Relaxed structures from a DFT study of Ag on Ta's site in LiTaO3 (R3c)

They can include metastable forms and reference structures, such as a clean host or a free molecule. Learned potentials proposed many of the starting structures, and made any amorphous part.

A periodic cell (AgLi38O114Ta37, charge +1, atomic moments summing to 0.9 μB), relaxed in r2SCAN with forces of up to 0.14 eV/Å left:
190
Lattice="7.706 10.3812 4.6005 12.8434 -1.483 -4.6005 -5.1374 11.8642 -4.6005" pbc="T T T"
O 5.98 10.43 -7.715
O 8.537 11.83 -7.677
O 8.447 9.009 -7.599
Li 10.317 8.827 -7.004
Li 5.066 8.881 -7.001
Li 7.647 13.369 -6.852
Ag 7.724 10.524 -6.441
Ta 10.281 5.912 -6.184
Ta 2.599 10.385 -6.189
Ta 10.275 14.824 -6.179
O 4.311 10.154 -5.258
O 7.006 12.043 -5.312
O 12.196 3.022 -5.22
O 9.271 4.607 -5.211
O 6.816 5.71 -5.219
O 11.929 5.731 -5.217
O 4.659 7.548 -5.23
O 9.635 7.471 -5.201
O 1.608 9.067 -5.195
O 11.698 9.128 -5.234
O -0.914 10.173 -5.221
O 1.944 11.893 -5.208
O 12.184 11.945 -5.219
O 4.125 13.499 -5.196
O 9.299 13.498 -5.209
O 11.926 14.642 -5.215
O 6.784 14.661 -5.229
O 9.639 16.363 -5.214
O 11.844 17.962 -5.208
O 7.347 9.182 -4.975
Li 10.27 2.952 -4.569
Li 2.57 7.391 -4.59
Li 12.86 7.413 -4.582
Li 0.027 11.845 -4.593
Li 5.17 11.853 -4.618
Li 12.857 16.335 -4.579
Li 7.784 7.246 -4.479
O 8.499 9.898 -4.522
Li 7.715 16.301 -4.545
Li 10.365 12.044 -4.401
Ta 10.246 0.009 -3.906
Ta 7.703 4.41 -3.864
Ta 12.81 4.436 -3.85
Ta 0.012 8.884 -3.896
Ta 2.564 13.339 -3.866
Ta 7.684 13.323 -3.921
Ta -2.552 13.374 -3.925
Ta 12.864 13.371 -3.881
Ta 10.276 17.773 -3.869
Ta 15.426 17.835 -3.882
Ta 10.315 8.761 -3.803
Ta 5.061 8.929 -3.805
O 10.834 10.438 -3.008
O 8.588 -0.192 -2.93
O 5.762 1.518 -2.928
O 10.892 1.529 -2.93
O 3.566 3.128 -2.929
O 8.694 3.094 -2.911
O 13.828 3.128 -2.901
O 6.042 4.232 -2.919
O 11.165 4.242 -2.917
O 8.32 5.941 -2.897
O 3.22 6.015 -2.94
O 13.494 5.958 -2.899
O 11.288 7.475 -2.896
O 1.02 7.576 -2.916
O 6.182 7.624 -2.941
O -1.633 8.663 -2.925
O 3.485 8.738 -2.891
O 13.729 8.665 -2.939
O 0.585 10.437 -2.906
O 5.808 10.446 -2.926
O 16.025 10.429 -2.944
O -1.662 12.044 -2.88
O 3.543 12.011 -2.903
O 13.83 12.023 -2.931
O 8.718 12.074 -2.911
O 0.882 13.132 -2.928
O 6.042 13.133 -2.933
O 11.21 13.147 -2.917
O 16.317 13.142 -2.928
O -1.918 14.893 -2.937
O 3.191 14.873 -2.912
O 8.338 14.887 -2.946
O 13.512 14.907 -2.919
O 6.129 16.448 -2.896
O 0.988 16.477 -2.894
O 11.301 16.495 -2.888
O 16.422 16.511 -2.904
O 3.483 17.582 -2.895
O 8.627 17.587 -2.924
O 13.797 17.632 -2.904
O 10.903 19.326 -2.92
O 8.762 8.557 -2.691
Li 7.757 10.365 -2.358
Li 7.683 1.469 -2.256
Li -0.016 5.931 -2.264
Li 5.135 5.935 -2.267
Li 15.421 5.914 -2.263
Li 12.82 10.373 -2.285
Li -0.003 14.843 -2.264
Li 5.126 14.819 -2.266
Li 10.268 14.833 -2.273
Li 15.435 14.838 -2.26
Li 7.712 19.266 -2.26
Li 10.238 5.878 -2.197
Li 2.507 10.408 -2.217
Ta 10.263 2.948 -1.561
Ta -0.017 2.972 -1.59
Ta 5.132 2.978 -1.583
Ta 17.966 7.43 -1.579
Ta -0.033 11.897 -1.589
Ta 5.134 11.868 -1.579
Ta 10.266 11.865 -1.568
Ta 15.389 11.861 -1.587
Ta 2.567 16.329 -1.566
Ta 7.707 16.279 -1.593
Ta 12.889 16.308 -1.577
Ta 5.145 20.772 -1.59
Ta 2.537 7.372 -1.543
Ta 7.68 7.383 -1.51
Ta 12.882 7.382 -1.539
O 1.932 0.066 -0.654
O 17.275 8.969 -0.691
O 19.514 10.563 -0.661
O 11.923 11.623 -0.652
O 17.04 11.675 -0.661
O 4.135 1.628 -0.621
O 6.77 2.738 -0.621
O 1.648 2.779 -0.646
O 4.464 4.479 -0.614
O 9.624 4.483 -0.61
O 6.67 6.022 -0.613
O 1.564 6.068 -0.598
O 11.85 6.08 -0.588
O 4.215 7.201 -0.635
O 14.518 7.215 -0.609
O 1.911 8.936 -0.632
O 7.025 8.914 -0.579
O 12.192 8.923 -0.631
O 9.257 10.541 -0.631
O 14.402 10.523 -0.627
O 4.109 10.552 -0.623
O 1.582 11.635 -0.615
O 6.771 11.657 -0.615
O 4.486 13.401 -0.626
O 9.648 13.398 -0.612
O 14.744 13.386 -0.621
O 1.568 14.988 -0.612
O 6.703 14.985 -0.61
O 11.861 15.037 -0.602
O 4.216 16.114 -0.614
O 9.368 16.093 -0.638
O 7.088 17.841 -0.627
O 1.935 17.857 -0.597
O 4.146 19.453 -0.613
O 1.645 20.551 -0.65
O 9.324 7.158 -0.549
Li 10.261 8.881 0.033
Li 15.414 8.899 0.043
Li 2.555 13.33 0.032
Li 7.701 13.343 0.034
Li 12.823 13.334 0.033
Li 5.153 17.805 0.029
Li 2.557 4.441 0.058
Li 7.698 4.421 0.052
Li 5.108 8.897 0.056
Ta 5.125 5.924 0.735
Ta 2.553 10.367 0.725
Ta 7.693 10.379 0.72
Ta 12.854 10.363 0.718
Ta 5.118 14.828 0.716
Ta 10.268 14.843 0.726
Ta 10.276 5.917 0.751
O 3.467 5.724 1.676
O 10.924 7.45 1.694
O 5.76 7.458 1.673
O 3.554 9.04 1.664
O 13.851 9.049 1.7
O 8.709 9.062 1.677
O 6.046 10.177 1.675
O 11.194 10.162 1.658
O 8.34 11.919 1.668
O 6.136 13.515 1.668
O 8.624 14.647 1.673
O 5.768 16.358 1.693
Li 7.689 7.428 2.335
Li 5.116 11.867 2.32
Li 10.261 11.856 2.301
Li 7.68 10.4 4.579

A periodic cell (AgLi16O48Ta15, charge +4, net moment 2 μB), relaxed in HSE06 with forces of up to 0.17 eV/Å left:
80
Lattice="5.1374 -8.8982 0 -5.1374 -8.8982 0 -5.1374 -2.9661 -9.201" pbc="T T T"
Li -2.72 -16.361 -9.178
Li -7.623 -16.203 -9.114
Li -5.139 -11.899 -9.115
O -0.509 -12.598 -8.651
Ta -2.628 -10.226 -8.624
Ta -5.189 -6.271 -8.576
Ta -5.115 -14.845 -8.438
Ta -7.688 -10.408 -8.416
O -1.423 -12.048 -7.711
O -4.055 -16.112 -7.465
O -6.75 -15.089 -7.461
O -4.497 -13.319 -7.458
O -6.629 -11.673 -7.457
O -4.084 -10.648 -7.464
O -1.894 -8.904 -7.477
O -7.041 -8.842 -7.455
O -4.114 -7.326 -7.466
O -4.129 -19.519 -7.387
O -1.466 -14.968 -7.338
Li -5.097 -17.857 -6.926
Li -2.651 -13.489 -6.88
Li -5.114 -8.986 -6.814
Li -7.416 -13.348 -6.68
Ag 0.136 -11.951 -6.253
Ta -5.038 -11.874 -6.165
Ta -2.53 -16.34 -6.138
Ta -2.559 -7.442 -6.148
O -3.346 -3.211 -5.257
O -3.091 -14.726 -5.187
O -3.408 -12.098 -5.17
O -5.705 -10.366 -5.155
O -0.845 -10.086 -5.237
O -0.906 -7.621 -5.153
O -3.151 -5.9 -5.2
O -3.545 -17.583 -5.123
O -0.753 -13.249 -5.089
O -6.075 -13.139 -5.12
O -3.539 -8.732 -5.137
O -6.044 -7.658 -5.122
Li -7.69 -10.379 -4.932
Li -5.091 -14.794 -4.743
Li -2.607 -10.412 -4.486
Li -5.044 -6.051 -4.519
Ta -5.117 -8.909 -3.883
Ta -2.581 -4.428 -3.856
Ta -2.632 -13.364 -3.769
Ta -0.047 -8.822 -3.848
O -1.556 -14.636 -2.867
O 0.918 -13.566 -2.911
Li -5.173 -11.819 -2.947
O -1.955 -11.808 -2.852
O 0.917 -10.269 -2.939
O 0.714 -7.341 -2.867
O -1.576 -5.789 -2.871
O -1.563 -18.066 -2.776
O -4.236 -13.522 -2.84
O -4.131 -10.187 -2.796
O -1.593 -9.078 -2.787
O -4.524 -7.421 -2.794
O -1.941 -2.945 -2.817
Li -2.451 -16.332 -2.419
Li -0.086 -11.914 -2.223
Li -2.622 -7.447 -2.234
Ta 2.349 -10.358 -1.695
Ta -0.075 -6.039 -1.651
Ta 0.021 -14.783 -1.544
Ta -2.543 -10.371 -1.507
Li -5.046 -8.713 -1.09
O -1.042 -16.109 -0.631
O -0.626 -13.28 -0.573
O 1.555 -11.694 -0.589
O -3.147 -8.811 -0.587
O 1.923 -8.838 -0.627
O -0.967 -7.252 -0.555
O -0.771 -4.482 -0.563
O -0.929 -10.611 -0.537
O -3.529 -6.163 -0.523
O 1.592 -6.047 -0.536
O -3.627 -11.554 -0.359
O -1.073 -1.678 -0.338

A periodic cell (AgLi16O48Ta15, charge +3, net moment 1 μB), relaxed in HSE06 with forces of up to 0.25 eV/Å left:
80
Lattice="5.1374 -8.8982 0 -5.1374 -8.8982 0 -5.1374 -2.9661 -9.201" pbc="T T T"
Li -2.705 -16.364 -9.162
Li -7.616 -16.196 -9.122
Li -5.155 -11.863 -9.138
O -0.515 -12.579 -8.628
Ta -2.622 -10.226 -8.621
Ta -5.2 -6.278 -8.585
Ta -5.098 -14.831 -8.426
Ta -7.689 -10.407 -8.422
O -1.445 -12.028 -7.714
O -4.078 -16.147 -7.474
O -6.745 -15.076 -7.455
O -6.62 -11.689 -7.477
O -4.086 -10.646 -7.467
O -1.903 -8.892 -7.477
O -4.12 -7.313 -7.462
O -4.1 -19.553 -7.37
O -1.516 -15.032 -7.388
O -4.459 -13.335 -7.43
O -7.039 -8.861 -7.447
Li -5.1 -17.887 -6.953
Li -5.12 -8.985 -6.821
Li -2.517 -13.482 -6.745
Li -7.437 -13.33 -6.671
Ta -5.045 -11.872 -6.168
Ag 0.073 -11.947 -6.203
Ta -2.555 -16.343 -6.134
Ta -2.555 -7.418 -6.14
O -0.867 -10.098 -5.257
O -3.151 -14.779 -5.187
O -5.716 -10.348 -5.171
O -3.172 -5.891 -5.198
O -3.401 -3.23 -5.206
O -3.561 -17.629 -5.141
O -0.957 -13.197 -5.119
O -6.101 -13.127 -5.133
O -3.475 -12.064 -5.113
O -3.543 -8.721 -5.142
O -6.063 -7.643 -5.116
O -0.913 -7.604 -5.137
Li -7.699 -10.404 -5.007
Li -5.074 -14.752 -4.69
Li -5.118 -5.912 -4.594
Li -2.624 -10.399 -4.472
Ta -2.486 -13.36 -3.856
Ta -5.117 -8.891 -3.884
Ta -0.046 -8.841 -3.871
Ta -2.583 -4.413 -3.845
Li -5.101 -11.873 -3.028
O -1.523 -14.668 -2.863
O -4.179 -13.585 -2.886
O 0.954 -13.57 -2.855
O 0.92 -10.277 -2.929
O 0.721 -7.394 -2.859
O -1.555 -5.792 -2.897
O -1.559 -18.054 -2.768
O -1.972 -11.822 -2.8
O -4.132 -10.184 -2.805
O -1.593 -9.103 -2.804
O -4.508 -7.436 -2.772
O -1.91 -2.94 -2.807
Li -2.45 -16.328 -2.416
Li -0.083 -11.918 -2.228
Li -2.588 -7.446 -2.202
Ta 2.36 -10.353 -1.699
Ta -0.029 -6.019 -1.705
Ta 0.026 -14.786 -1.537
Ta -2.546 -10.381 -1.505
Li -5.039 -8.716 -1.087
O -1.027 -16.118 -0.605
O -0.618 -13.282 -0.564
O 1.565 -11.689 -0.581
O -3.147 -8.807 -0.6
O 1.927 -8.837 -0.631
O -0.961 -7.223 -0.579
O -0.753 -4.478 -0.589
O -0.927 -10.605 -0.526
O -3.522 -6.163 -0.51
O 1.61 -6.049 -0.539
O -3.629 -11.549 -0.348
O -1.062 -1.663 -0.323

A periodic cell (AgLi16O48Ta15, charge +2), relaxed in HSE06 with forces of up to 0.21 eV/Å left:
80
Lattice="5.1374 -8.8982 0 -5.1374 -8.8982 0 -5.1374 -2.9661 -9.201" pbc="T T T"
Li -2.567 -16.313 -9.185
Li -5.09 -11.931 -9.18
Li -2.561 -7.366 -9.146
Ta -5.142 -14.849 -8.495
Ta -7.692 -10.384 -8.476
Ta -2.595 -10.345 -8.511
Ta -5.135 -5.916 -8.504
O -1.619 -11.794 -7.67
O -4.313 -19.348 -7.623
O -4.453 -4.322 -7.595
O -4.102 -16.079 -7.478
O -6.781 -15.066 -7.534
O -1.607 -15.001 -7.52
O -4.577 -13.28 -7.521
O -4.218 -10.614 -7.519
O -1.97 -8.856 -7.521
O -7.062 -8.833 -7.52
O -4.129 -7.2 -7.508
O -6.798 -11.674 -7.404
Li -7.681 -13.417 -7.028
Li -2.683 -13.392 -7.02
Li -5.122 -8.887 -6.855
Li -0.039 -8.842 -6.86
Ag -0.067 -11.736 -6.464
Ta -2.508 -16.317 -6.194
Ta -5.134 -11.858 -6.171
Ta -2.572 -7.412 -6.186
O -0.724 -10.211 -5.387
O -3.543 -17.567 -5.199
O -3.01 -14.683 -5.241
O -6.2 -13.137 -5.185
O -3.461 -12.114 -5.226
O -5.742 -10.33 -5.206
O -3.56 -8.709 -5.206
O -6.029 -7.645 -5.217
O -0.921 -7.594 -5.236
O -3.181 -5.848 -5.216
O -0.37 -13.036 -4.996
O 0.769 -12.313 -4.761
Li -5.072 -14.878 -4.682
Li -2.543 -10.394 -4.634
Li -5.052 -6.1 -4.505
Li -2.443 -19.074 -4.425
Ta -5.1 -8.918 -3.86
Ta 0.002 -8.888 -3.911
Ta -2.682 -13.332 -3.787
Ta -2.503 -4.598 -3.796
O -1.625 -9.122 -2.951
O -2.034 -2.915 -3.025
O -1.628 -18.026 -2.932
O -1.534 -14.6 -2.941
O -4.258 -13.542 -2.884
O -1.913 -11.809 -2.939
O -4.115 -10.223 -2.903
O 1.009 -10.178 -2.949
O -4.508 -7.376 -2.903
O 0.623 -7.343 -2.932
O 1.013 -13.638 -2.796
O -1.565 -5.847 -2.84
Li -2.525 -16.329 -2.352
Li 0.031 -11.866 -2.354
Li -2.613 -7.512 -2.27
Li -0.058 -2.915 -2.256
Ta -2.538 -10.386 -1.586
Ta 2.545 -10.385 -1.586
Ta -0.005 -14.838 -1.542
Ta 0.004 -5.991 -1.516
O -1.052 -16.16 -0.656
O -0.93 -1.746 -0.692
O -0.644 -13.316 -0.587
O -3.551 -11.668 -0.599
O 1.563 -11.694 -0.617
O -0.914 -10.594 -0.621
O 1.917 -8.864 -0.629
O -3.145 -8.829 -0.638
O -3.514 -6.159 -0.562
O 1.658 -6.127 -0.616
O -0.61 -4.421 -0.61
O -0.971 -7.274 -0.532
Li -5.147 -8.901 -0.078

A periodic cell (AgLi16O48Ta15, charge +1, net moment 1 μB), relaxed in HSE06 with forces of up to 0.18 eV/Å left:
80
Lattice="5.1374 -8.8982 0 -5.1374 -8.8982 0 -5.1374 -2.9661 -9.201" pbc="T T T"
Li -2.567 -7.419 -9.156
Ta -5.135 -14.849 -8.501
Ta -7.675 -10.375 -8.493
Ta -2.598 -10.441 -8.463
Ta -5.119 -5.896 -8.513
O -4.276 -19.351 -7.642
O -1.834 -11.84 -7.639
O -4.429 -4.336 -7.618
O -4.099 -16.08 -7.489
O -6.778 -15.06 -7.542
O -1.599 -15.006 -7.546
O -4.588 -13.28 -7.526
O -4.299 -10.577 -7.535
O -1.981 -8.871 -7.491
O -7.042 -8.826 -7.533
O -4.129 -7.199 -7.519
O -6.807 -11.685 -7.419
Li -7.674 -13.421 -7.08
Li -2.682 -13.405 -7.033
Li -5.125 -8.876 -6.891
Li -0.043 -8.886 -6.865
Ag 0.101 -11.737 -6.42
Ta -2.495 -16.31 -6.215
Ta -5.133 -11.835 -6.192
Ta -2.561 -7.423 -6.214
O -2.998 -14.67 -5.266
O -0.571 -10.217 -5.308
O -3.513 -17.531 -5.194
O -6.2 -13.123 -5.195
O -3.48 -12.086 -5.228
O -5.761 -10.322 -5.207
O -3.548 -8.7 -5.2
O -6.014 -7.635 -5.236
O -0.925 -7.567 -5.243
O -3.201 -5.811 -5.235
O -0.483 -13.056 -4.981
Li -2.464 -10.405 -4.688
Li -5.064 -14.891 -4.622
Li -5.053 -6.105 -4.537
Li -2.453 -19.042 -4.422
O 0.494 -12.443 -4.247
Ta -5.096 -8.917 -3.874
Ta -0.009 -8.895 -3.936
Ta -2.647 -13.325 -3.828
Ta -2.481 -4.597 -3.821
O -1.922 -11.792 -2.958
O 0.633 -7.31 -2.964
O -2.048 -2.901 -3.039
O -1.622 -18.011 -2.941
O -1.517 -14.587 -2.922
O -4.228 -13.531 -2.916
O -4.128 -10.218 -2.9
O 1.025 -10.149 -2.947
O -1.626 -9.106 -2.948
O -4.52 -7.376 -2.906
O -1.539 -5.839 -2.885
O 1.109 -13.693 -2.681
Li 0.014 -11.839 -2.341
Li -2.604 -7.486 -2.258
Li 2.557 -7.445 -2.299
Li -0.055 -2.931 -2.25
Ta -2.543 -10.383 -1.605
Ta 2.543 -10.36 -1.598
Ta -0.036 -14.876 -1.519
Ta 0.049 -5.982 -1.532
O 1.872 -8.822 -0.71
O -0.929 -1.719 -0.694
O -1.038 -16.198 -0.608
O -0.647 -13.331 -0.576
O -3.546 -11.678 -0.627
O 1.565 -11.674 -0.619
O -0.913 -10.607 -0.64
O -3.139 -8.834 -0.646
O -0.967 -7.262 -0.569
O -3.516 -6.171 -0.562
O 1.674 -6.112 -0.645
O -0.606 -4.401 -0.649
Li 0.022 -8.953 -0.02
Li -5.133 -8.924 -0.041
Li -2.548 -4.443 -0.038

A periodic cell (AgLi16O48Ta15), relaxed in HSE06 with forces of up to 0.17 eV/Å left:
80
Lattice="5.1374 -8.8982 0 -5.1374 -8.8982 0 -5.1374 -2.9661 -9.201" pbc="T T T"
Li -5.119 -11.875 -9.171
Li -7.708 -7.437 -9.177
Li -2.565 -7.417 -9.173
Li 0.012 -11.881 -9.108
Ta -5.136 -14.841 -8.471
Ta -7.691 -10.394 -8.482
Ta -2.572 -10.384 -8.479
Ta -5.146 -5.952 -8.477
O -4.233 -19.478 -7.524
O -4.127 -16.141 -7.5
O -6.768 -15.059 -7.505
O -1.623 -15.05 -7.508
O -4.509 -13.309 -7.509
O -6.704 -11.687 -7.506
O -1.571 -11.736 -7.514
O -4.204 -10.609 -7.518
O -7.073 -8.855 -7.522
O -1.939 -8.868 -7.519
O -4.127 -7.248 -7.51
O -4.458 -4.4 -7.522
Li -5.135 -8.912 -6.866
Li -2.517 -13.359 -6.832
Li -0.026 -8.945 -6.837
Li -2.583 -4.425 -6.843
Ag 0.005 -11.875 -6.277
Ta -2.566 -16.333 -6.173
Ta -5.129 -11.877 -6.172
Ta -2.567 -7.43 -6.173
O -3.562 -17.631 -5.201
O -3.173 -14.786 -5.219
O -6.151 -13.17 -5.213
O -0.984 -13.211 -5.223
O -3.503 -12.083 -5.2
O -5.756 -10.341 -5.218
O -0.668 -10.339 -5.238
O -3.572 -8.732 -5.211
O -0.93 -7.66 -5.216
O -6.067 -7.643 -5.21
O -3.19 -5.902 -5.207
O -3.477 -3.154 -5.223
Li -2.557 -10.405 -4.608
Li -5.121 -5.934 -4.612
Li 0.004 -5.942 -4.577
Li -2.571 -1.487 -4.607
Ta -2.537 -13.336 -3.887
Ta -5.136 -8.91 -3.871
Ta 0.008 -8.945 -3.884
Ta -2.605 -4.444 -3.888
O -1.634 -18.023 -2.911
O -1.556 -14.661 -2.915
O -4.183 -13.576 -2.914
O 0.932 -13.57 -2.9
O -1.931 -11.825 -2.9
O -4.128 -10.214 -2.905
O 1.008 -10.218 -2.895
O -1.632 -9.13 -2.922
O -4.503 -7.377 -2.913
O 0.622 -7.388 -2.919
O -1.564 -5.743 -2.91
O -1.938 -2.924 -2.924
Li 0.003 -11.877 -2.275
Li -2.566 -7.428 -2.29
Li 2.569 -7.428 -2.289
Li 0.003 -2.978 -2.291
Ta -0.007 -14.848 -1.572
Ta -2.562 -10.386 -1.572
Ta 2.583 -10.406 -1.572
Ta 0.003 -5.942 -1.601
O -1.013 -16.149 -0.615
O -0.626 -13.31 -0.612
O -3.563 -11.681 -0.589
O 1.572 -11.703 -0.606
O -0.928 -10.6 -0.604
O 1.958 -8.873 -0.599
O -3.183 -8.847 -0.623
O -1.008 -7.238 -0.607
O -3.516 -6.157 -0.59
O 1.632 -6.169 -0.607
O -0.61 -4.407 -0.613
O -0.923 -1.715 -0.612

A periodic cell (AgLi16O48Ta15, charge -2, net moment 2 μB), relaxed in HSE06 with forces of up to 0.21 eV/Å left:
80
Lattice="5.1374 -8.8982 0 -5.1374 -8.8982 0 -5.1374 -2.9661 -9.201" pbc="T T T"
Li -7.672 -7.418 -9.198
Li -2.581 -7.44 -9.189
Li 0.022 -11.87 -9.001
Ta -5.138 -14.833 -8.475
Ta -7.703 -10.371 -8.482
Ta -2.578 -10.392 -8.48
Ta -5.128 -5.936 -8.476
O -4.2 -19.394 -7.604
O -1.654 -11.736 -7.593
O -4.415 -4.458 -7.604
O -4.135 -16.14 -7.514
O -6.773 -15.04 -7.517
O -1.629 -15.05 -7.514
O -4.501 -13.305 -7.52
O -6.698 -11.68 -7.511
O -4.227 -10.586 -7.522
O -1.945 -8.853 -7.52
O -7.053 -8.835 -7.527
O -4.128 -7.264 -7.519
Li -5.135 -8.897 -6.899
Li -2.472 -13.338 -6.812
Li -0.039 -8.996 -6.819
Li -2.619 -4.379 -6.826
Ta -2.586 -16.312 -6.175
Ta -5.13 -11.885 -6.178
Ag 0.003 -11.866 -6.231
Ta -2.553 -7.406 -6.174
O -3.56 -17.63 -5.213
O -3.231 -14.812 -5.213
O -1.067 -13.313 -5.178
O -6.1 -13.188 -5.21
O -3.501 -12.067 -5.212
O -5.756 -10.34 -5.214
O -0.717 -10.213 -5.182
O -3.571 -8.716 -5.212
O -6.076 -7.635 -5.212
O -0.936 -7.589 -5.207
O -3.206 -5.895 -5.218
O -3.346 -3.166 -5.177
Li -2.56 -10.394 -4.617
Li 2.561 -10.384 -4.605
Li -5.122 -5.925 -4.627
Li 0.007 -5.931 -4.513
Ta -2.506 -13.346 -3.905
Ta -0.027 -8.951 -3.9
Ta -5.137 -8.902 -3.888
Ta -2.6 -4.401 -3.903
O -1.633 -18.011 -2.92
O -1.586 -14.672 -2.862
O -4.205 -13.568 -2.937
O 0.923 -13.555 -2.914
O -1.928 -11.813 -2.913
O -4.131 -10.203 -2.916
O 1.007 -10.22 -2.91
O -1.638 -9.089 -2.866
O -4.508 -7.37 -2.924
O 0.632 -7.366 -2.936
O -1.557 -5.756 -2.932
O -1.911 -2.928 -2.869
Li 0.004 -11.864 -2.291
Li -2.54 -7.379 -2.254
Li 2.528 -7.414 -2.271
Li 0.024 -3.005 -2.249
Ta -0.003 -14.846 -1.579
Ta -2.574 -10.372 -1.577
Ta 2.582 -10.382 -1.576
Ta 0.002 -5.931 -1.637
O 1.92 -8.844 -0.651
O -0.996 -16.135 -0.608
O -0.619 -13.303 -0.612
O -3.57 -11.713 -0.649
O 1.566 -11.684 -0.607
O -0.936 -10.599 -0.605
O -3.199 -8.86 -0.613
O -1.008 -7.236 -0.642
O 1.63 -6.152 -0.634
O -3.481 -6.133 -0.648
O -0.62 -4.402 -0.64
O -0.936 -1.693 -0.608
Li -0.009 -8.872 -0.001

A periodic cell (AgLi16O48Ta15, charge -3, net moment 1 μB), relaxed in HSE06 with forces of up to 0.10 eV/Å left:
80
Lattice="5.1374 -8.8982 0 -5.1374 -8.8982 0 -5.1374 -2.9661 -9.201" pbc="T T T"
Li -2.588 -7.457 -9.197
Li 0.023 -11.9 -8.942
Ta -5.14 -14.834 -8.476
Ta -7.71 -10.373 -8.474
Ta -2.567 -10.396 -8.466
Ta -5.109 -5.964 -8.5
O -4.314 -4.531 -7.741
O -4.188 -19.39 -7.601
O -1.651 -11.745 -7.6
O -4.139 -16.145 -7.518
O -1.627 -15.058 -7.512
O -6.773 -15.036 -7.521
O -4.494 -13.309 -7.518
O -6.685 -11.684 -7.511
O -4.22 -10.587 -7.517
O -7.049 -8.84 -7.524
O -1.933 -8.848 -7.519
O -4.121 -7.298 -7.532
Li -5.132 -8.9 -6.911
Li -2.433 -13.343 -6.813
Li -0.041 -9.021 -6.799
Li -2.644 -4.359 -6.824
Ta -2.589 -16.304 -6.183
Ta -5.126 -11.891 -6.177
Ag 0.001 -11.882 -6.183
Ta -2.545 -7.398 -6.171
O -3.567 -17.626 -5.218
O -3.244 -14.817 -5.213
O -1.083 -13.367 -5.16
O -6.086 -13.195 -5.206
O -3.496 -12.065 -5.212
O -5.754 -10.341 -5.214
O -0.829 -10.048 -5.156
O -3.576 -8.7 -5.205
O -6.082 -7.635 -5.207
O -0.938 -7.499 -5.193
O -3.225 -5.887 -5.227
O -3.317 -3.178 -5.17
Li -2.59 -10.375 -4.599
Li 2.543 -10.382 -4.616
Li -5.125 -5.931 -4.621
Li 0.017 -5.911 -4.486
Ta -2.492 -13.343 -3.904
Ta -5.144 -8.897 -3.893
Ta -0.054 -8.947 -3.909
Ta -2.606 -4.395 -3.903
O -1.636 -18.007 -2.92
O -4.21 -13.566 -2.948
O 0.916 -13.555 -2.911
O -1.907 -11.796 -2.933
O -4.127 -10.196 -2.928
O 1.003 -10.225 -2.921
O -4.511 -7.368 -2.923
O 0.642 -7.333 -2.938
O -1.563 -5.761 -2.935
O -1.908 -2.93 -2.865
O -1.595 -14.673 -2.836
O -1.633 -9.058 -2.804
Li 0.005 -11.859 -2.302
Li 0.027 -3.02 -2.254
Li -2.534 -7.367 -2.235
Li 2.509 -7.408 -2.25
Ta -0.006 -14.849 -1.573
Ta -2.575 -10.374 -1.578
Ta 2.576 -10.384 -1.582
Ta 0.011 -5.942 -1.648
O -3.564 -11.763 -0.719
O 1.917 -8.843 -0.654
O -3.476 -6.132 -0.654
O -0.634 -4.411 -0.67
O -0.984 -16.144 -0.598
O -0.62 -13.307 -0.607
O 1.559 -11.687 -0.611
O -0.939 -10.605 -0.598
O -3.204 -8.869 -0.604
O -1.007 -7.237 -0.64
O 1.639 -6.161 -0.634
O -0.948 -1.701 -0.619
Li -0.013 -8.862 -0.006
Li -2.52 -4.453 0.001

A periodic cell (AgLi16O48Ta15, charge -4), relaxed in HSE06:
80
Lattice="5.1374 -8.8982 0 -5.1374 -8.8982 0 -5.1374 -2.9661 -9.201" pbc="T T T"
Li 0 -11.862 -8.794
Ta -5.139 -14.833 -8.482
Ta -7.708 -10.361 -8.484
Ta -2.584 -10.393 -8.482
Ta -5.115 -5.938 -8.484
O -4.191 -19.324 -7.694
O -1.712 -11.764 -7.697
O -4.362 -4.504 -7.693
O -4.146 -16.151 -7.526
O -1.647 -15.066 -7.52
O -6.773 -15.026 -7.527
O -4.486 -13.307 -7.534
O -6.679 -11.689 -7.515
O -4.234 -10.576 -7.525
O -7.041 -8.835 -7.528
O -1.942 -8.833 -7.525
O -4.13 -7.28 -7.523
Li -5.138 -8.898 -6.928
Li -2.369 -13.312 -6.808
Li -0.064 -9.08 -6.806
Li -2.694 -4.3 -6.797
Ta -2.608 -16.297 -6.181
Ta -5.127 -11.913 -6.183
Ta -2.534 -7.389 -6.179
Ag -0.001 -11.865 -5.977
O -3.573 -17.648 -5.232
O -3.317 -14.867 -5.195
O -1.176 -13.544 -5.17
O -6.015 -13.236 -5.194
O -3.479 -12.068 -5.228
O -5.729 -10.349 -5.212
O -0.863 -10.015 -5.162
O -3.575 -8.689 -5.207
O -6.096 -7.652 -5.208
O -0.94 -7.495 -5.192
O -3.214 -5.876 -5.234
O -3.1 -3.147 -5.165
Li -2.556 -19.247 -4.611
Li -2.601 -10.388 -4.602
Li -5.105 -5.953 -4.611
Li 0.003 -5.932 -4.455
Ta -2.5 -13.363 -3.912
Ta -5.14 -8.9 -3.904
Ta -0.043 -8.949 -3.912
Ta -2.586 -4.38 -3.907
O -1.632 -18.023 -2.933
O -4.232 -13.569 -2.945
O 0.901 -13.541 -2.947
O -1.905 -11.802 -2.943
O -4.12 -10.198 -2.933
O 1.009 -10.247 -2.942
O -4.514 -7.364 -2.939
O 0.645 -7.349 -2.941
O -1.546 -5.784 -2.942
O -1.613 -14.675 -2.801
O -1.626 -9.06 -2.802
O -1.885 -2.955 -2.804
Li 0.001 -11.866 -2.324
Li -2.518 -7.352 -2.229
Li 2.493 -7.402 -2.226
Li 0.036 -3.033 -2.229
Ta 0.001 -5.933 -1.657
Ta -0.003 -14.846 -1.584
Ta -2.571 -10.37 -1.583
Ta 2.581 -10.382 -1.581
O -3.568 -11.747 -0.7
O 1.89 -8.829 -0.703
O -1 -7.245 -0.659
O -3.45 -6.113 -0.702
O 1.637 -6.147 -0.657
O -0.629 -4.411 -0.656
O -0.982 -16.126 -0.608
O -0.613 -13.299 -0.613
O 1.561 -11.682 -0.607
O -0.935 -10.606 -0.606
O -3.196 -8.877 -0.609
O -0.952 -1.69 -0.604
Li -0.02 -8.849 -0.011
Li -2.508 -4.452 -0.003
Li 2.542 -4.496 -0.009
